Calculated properties

We ran HSE06@PBE on wurtzite LiI ((0001) plane strained biaxially by -1.2%) and found that its calculated bandgap is 5.27 eV. In experiments on LiI (P63mc), the optical gap is 6.12 eV (film, exciton spectrum).

We ran PBEsol+D3(BJ) on orthorhombic AlIn4Sb5 [Imm2, #44] (P = 1.5 GPa) and found that its calculated bandgap is 0.36 eV.

When Ga4PN3 [P-43m] is calculated with HSEsol, the calculated bandgap is 0.65 eV.

We ran HSEsol on Mg6SiSnGe [Imm2] (+1.6% biaxial strain in the (010) plane) (remark: doubtful: the step to a band edge, which was taken from another method's bands, may not hold here) and found that its calculated bandgap is 0.32 eV.

When monoclinic TaAlO4 [C2/c, #15] ((001) plane strained biaxially by +0.75%) is calculated with rev-vdW-DF2, the calculated bandgap is 3.30 eV.

When orthorhombic ZnNaHBr2 [Pmmm, #47] is calculated with HSE06@PBE, the calculated bandgap is 2.67 eV.

When rhombohedral Ti2BiNaO6 [R3, #146] (P = 4 GPa) is calculated with HSEsol, the calculated bandgap is 3.77 eV. In experiments on Ti2BiNaO6 (alloy, R3c) at ambient pressure, the band gap is 3.26 eV (diffuse reflectance).

When an atomically thin sheet of VSeTe (in-plane strain: -0.5%, biaxial) is calculated with DFT (PBEsol) (remark: doubtful: the gap is so narrow that the bands may be crossed or inverted), the calculated bandgap is 0.09 eV.

When D022 Al3Nb (P = 6 GPa) is calculated with DFT (PBE), the calculated bandgap is 0.00 eV. Experiment gives Al3Nb (phase not stated) at ambient pressure a band gap of 0 eV (metallic, no gap).

We ran DFT (PBEsol) on Li2Ag2SeTe [P4mm] and found that its calculated bandgap is 0.27 eV.

We ran r2SCAN meta-GGA on rhombohedral Pd2TaScGe2 [R3m, #160] and found that its calculated bandgap is 0.69 eV.

When Al4AsPN2 [P-42m] is calculated with vdW-DF-cx, the calculated bandgap is 0.00 eV.

We ran HSE06@PBE on monoclinic Al3InN4 [Pm, #6] and found that its calculated bandgap is 3.18 eV.

When TaW2 [I4/mmm] is calculated with rSCAN, the calculated bandgap is 0.00 eV.

We ran PBE0 on rhombohedral ZnCdSi2O6 [R3, #146] and found that its calculated bandgap is 5.61 eV.

We ran AM05 on PbAg2O2 [I41/amd] and found that its calculated bandgap is 0.86 eV.